At the r²SCAN level, Rb2PaF7 [C2/c] shows an electronic permittivity by r2SCAN of 2.43. According to r²SCAN, ZnCuAgSiTe₄ [I-4] has an electronic permittivity by r2SCAN of 10.72. At the r²SCAN level, calcium vanadium nitride (Ca₃VN₃) [Cmcm] shows an electronic permittivity by r2SCAN of 7.39. At the r²SCAN level, TiO₅S [Pnma] shows an electronic permittivity by r2SCAN of 3.70. According to r²SCAN, calcium cadmium selenide (Ca₄CdSe₅) [R3m] has an electronic permittivity by r2SCAN of 4.14. At the r²SCAN level, LaRhTeO6 [P-31c] shows an electronic permittivity by r2SCAN of 4.60. At the r²SCAN level, thallium lead zirconium selenide (Tl₂PbZrSe₄) [C2/c] shows an electronic permittivity by r2SCAN of 10.58. At the r²SCAN level, ilmenite SnMgO₃ shows an electronic permittivity by r2SCAN of 3.57. According to r²SCAN, BaSc2F8 [C2/m] has an electronic permittivity by r2SCAN of 2.69. According to r²SCAN, MgHfO3 [R-3] has an electronic permittivity by r2SCAN of 3.71. At the r²SCAN level, GeSb₂S₄ [R3m] shows an electronic permittivity by r2SCAN of 19.23. At the r²SCAN level, stannite-type CdCu₂SiTe₄ shows an electronic permittivity by r2SCAN of 10.79. According to r²SCAN, sodium neodymium tungsten oxide (NaNdW₂O₈) [I-4] has an electronic permittivity by r2SCAN of 3.67. At the r²SCAN level, HfTiO4 [P21212] shows an electronic permittivity by r2SCAN of 5.52. According to r²SCAN, ordered PbZr₀.₅Ti₀.₅O₃ [P4mm] has an electronic permittivity by r2SCAN of 5.78. When PbZr0.5Ti0.5O3 (perovskite, P4mm) is measured, the electronic permittivity is 5.64 (film, spectroscopic ellipsometry). According to r²SCAN, ordered Mg₀.₅Cd₀.₅Se [P-4m2] has an electronic permittivity by r2SCAN of 5.18. According to r²SCAN, barium titanium nitride (BaTiN₂) [P4/nmm] has an electronic permittivity by r2SCAN of 7.68. According to r²SCAN, GaCu₂BS₄ [I-4] has an electronic permittivity by r2SCAN of 7.53. According to r²SCAN, famatinite-type In₀.₂₅Ga₀.₇₅P [I-42m] has an electronic permittivity by r2SCAN of 9.52. According to r²SCAN, gallium telluride (Ga₂Te₃) [Cc] has an electronic permittivity by r2SCAN of 9.57. At the r²SCAN level, SrAlGeF [P3m1] shows an electronic permittivity by r2SCAN of 9.03. According to r²SCAN, barium zirconium oxide (Ba₂Zr₇O₁₆) [R-3] has an electronic permittivity by r2SCAN of 4.60. At the r²SCAN level, erbium scandium sulfide (Er₃ScS₆) [P2₁/m] shows an electronic permittivity by r2SCAN of 6.86. At the r²SCAN level, gallium tin sulfide (Ga₂Sn₂S₅) [Pna2₁] shows an electronic permittivity by r2SCAN of 7.35. According to r²SCAN, InMg₂AsN₄ [Pmn2₁] has an electronic permittivity by r2SCAN of 5.00. According to r²SCAN, Cd₂GeSe₄ [I-42m] has an electronic permittivity by r2SCAN of 6.25. According to r²SCAN, BaLa2ZnO5 [I4/mcm] has an electronic permittivity by r2SCAN of 4.45. At the r²SCAN level, Zn4TeS3 [Pmn21] shows an electronic permittivity by r2SCAN of 6.04. At the r²SCAN level, sulvanite-type Cu3VTe4 [P-43m] shows an electronic permittivity by r2SCAN of 10.09. According to r²SCAN, SnAl₂Ga₃La₃O₁₄ [P321] has an electronic permittivity by r2SCAN of 3.66. According to r²SCAN, BaCa2(AsO4)2 [R-3] has an electronic permittivity by r2SCAN of 3.25. At the r²SCAN level, Sr₆BiAlB₆O₁₈ [R-3] shows an electronic permittivity by r2SCAN of 3.18.